We ran r²SCAN on cadmium indium antimonide (Cd₉InSb₂) (P3̄m1, No. 164) and found that its density ρ is 7.868 g/cm3, its mean NN distance is 3.002 Å, its lattice parameter a is 7.006 Å, its cell parameter along the c axis is 6.802 Å and its mean bond length between the Cd site and its 12 nearest neighbours is 3.271 Å. When O₈P₂PbZr (P3̄m1, No. 164) is calculated with HSE06, the density ρ is 4.690 g/cm3, the mean NN distance is 1.677 Å, the lattice parameter a is 5.255 Å, the cell parameter along the c axis is 7.230 Å and the mean bond length between the Pb site and its 12 nearest neighbours is 2.927 Å. We ran HSE06 on stolzite (PWO) and found that its density ρ is 8.247 g/cm3, its mean NN distance is 1.921 Å, its lattice parameter a is 5.498 Å, its cell parameter along the c axis is 12.12 Å and its mean bond length between the Pb site and its 8 nearest neighbours is 2.650 Å. Measurements on it find a density of 8.46 g/cm³ (given as specific gravity) and a = 5.465, c = 12.048 Å (290 K, diffraction). We ran HSE06 on lead beryllium zinc sulfide (PbBeZn₂S₄) (P3m1, No. 156) and found that its density ρ is 4.610 g/cm3, its mean NN distance is 2.324 Å, its lattice parameter a is 3.788 Å, its cell parameter along the c axis is 13.77 Å and its mean bond length between the Pb site and its 4 nearest neighbours is 2.816 Å. We ran r²SCAN on Cd₄Se₃SnTe₂ (R3m, No. 160) and found that its density ρ is 6.826 g/cm3, its mean NN distance is 2.931 Å, its lattice parameter a is 4.189 Å, its cell parameter along the c axis is 50.94 Å and its mean bond length between the Cd site and its 6 nearest neighbours is 2.949 Å. When STe₅Zn₆ (C222, No. 21) is calculated with r²SCAN, the density ρ is 5.466 g/cm3, the mean NN distance is 2.532 Å, the lattice parameter a is 6.000 Å, the cell parameter along the b axis is 17.94 Å, the cell parameter along the c axis is 5.996 Å and the mean bond length between the Zn site and its 4 nearest neighbours is 2.598 Å. We ran HSE06 on strontium stannate (Cmcm, No. 63) and found that its density ρ is 6.406 g/cm3, its mean NN distance is 2.162 Å, its lattice parameter a is 3.181 Å, its cell parameter along the b axis is 10.78 Å, its cell parameter along the c axis is 7.686 Å and its average distance between Sr and its 8 nearest neighbours is 2.597 Å. When SrSnO3 (orthorhombic, Pnma) is measured, the density is 6.56 g/cm³ (powder, X-ray density). When AlIr₃Si₂ (P4/mmm, No. 123) is calculated with r²SCAN, the density ρ is 13.73 g/cm3, the mean NN distance is 2.554 Å, the lattice parameter a is 2.822 Å, the cell parameter along the c axis is 10.02 Å and the mean bond length between the Si site and its 8 nearest neighbours is 2.552 Å. When B19 AuCd (Pmma) is calculated with PBEsol, the density ρ is 14.12 g/cm3, the mean NN distance is 2.893 Å, the lattice parameter a is 4.755 Å and the mean bond length between the Cd site and its 12 nearest neighbours is 2.961 Å. When it is measured, a = 4.76 Å (β', oP4, on the paper's own axes). When AuCd (trigonal, P31m) is measured, the density is 14.02 g/cm³ (298 K, X-ray density, X-ray diffraction). When SbSc₂Se (P4/mmm, No. 123) is calculated with r²SCAN, the density ρ is 5.230 g/cm3, the mean NN distance is 2.844 Å, the lattice parameter a is 4.028 Å, the cell parameter along the c axis is 5.688 Å and the mean bond length between the Sc site and its 6 nearest neighbours is 2.847 Å. We ran HSE06 on HgMg2ZnSeTe3 (Amm2) and found that its density ρ is 5.176 g/cm3, its mean NN distance is 2.675 Å, its lattice parameter a is 4.448 Å, its cell parameter along the b axis is 8.958 Å, its cell parameter along the c axis is 12.50 Å and its average distance between Zn and its 4 nearest neighbours is 2.654 Å. We ran r²SCAN on magnesium telluride (F4̄3m, No. 216) (+1% uniaxial deformation along [110]) and found that its density ρ is 3.730 g/cm3, its mean NN distance is 2.798 Å, its minimum first-shell distance around Te is 2.798 Å, its distance from Te to its farthest first-shell neighbor is 2.803 Å and its strain averaged over the two transverse directions is -0.333 %. When unstrained MgTe (wurtzite, P63mc) is measured, the density is 3.85 g/cm³.